{"formula": "Cd6S2SeTe3", "sg": "Cm, No. 8", "case": "-1% isotropic strain within the (001) plane", "xc": "PET-MAD-S 1.6 (machine-learned potential)", "atomic volume [A^3/atom]": 30}
{"formula": "silver metasilicate", "sg": "Pmmn, No. 59", "xc": "PBEsol", "ΔHf [eV per atom]": -1.3}
{"formula": "LiNaNbSe6Ta", "sg": "R3, No. 146", "xc": "PBE", "atomic volume [A^3/atom]": 24}
{"formula": "Sn2Si2CGe3", "sg": "Pm", "xc": "PBE", "remark": "doubtful: it includes the strain energy of another functional's geometry", "ΔHf [eV per atom]": 0.3}
{"formula": "CdHf5", "sg": "P-62m", "xc": "r2SCAN", "atomic volume [A^3/atom]": 22}
{"formula": "Sr2HfZrO6", "sg": "P4/mbm", "xc": "PBEsol", "calculated bandgap energy [eV]": 3.9}
{"formula": "Ge2S5SbSc", "sg": "P3m1, No. 156", "xc": "revPBE", "remark": "doubtful", "CBM effective mass [m₀]": 0.79}
{"formula": "Ga3AlP3As", "sg": "Cm", "case": "+1.5% biaxial strain in the (010) plane", "xc": "PBEsol", "remark": "doubtful", "CBM effective mass [m₀]": 0.35}
{"formula": "LaVO3", "sg": "Pnma", "case": "+0.5% biaxial strain in the (001) plane", "xc": "PBEsol", "density of states within about 0.4 eV of the Fermi energy [states/eV per atom]": 0.492, "spin polarization ratio near the Fermi energy [%]": 96.35, "largest on-site spin moment [μ_B]": 1.718, "lab value": "unstrained LaVO3 (distorted perovskite, Pnma): ordered moment = 1.3 μB (for V, neutron scattering)"}
{"formula": "BST 50/50", "sg": "I4mm, No. 107", "case": "-2% isotropic strain within the (100) plane", "xc": "PET-OMat-S (machine-learned potential)", "strain energy Es [meV per atom]": 8.246, "mean in-plane stress (negative in compression) [GPa]": -5.317}
{"formula": "Lu2Ni2O5", "sg": "Pbam", "xc": "r2SCAN", "net spin moment [μB/atom]": 0.0}
{"formula": "rutile iron difluoride", "case": "+2% isotropic strain within the (001) plane", "xc": "PBE+D2", "largest on-site spin moment [μ_B]": 3.334, "lab value": "unstrained FeF2 (P42/mnm): ordered moment = 4 μB (for Fe, 23 K)"}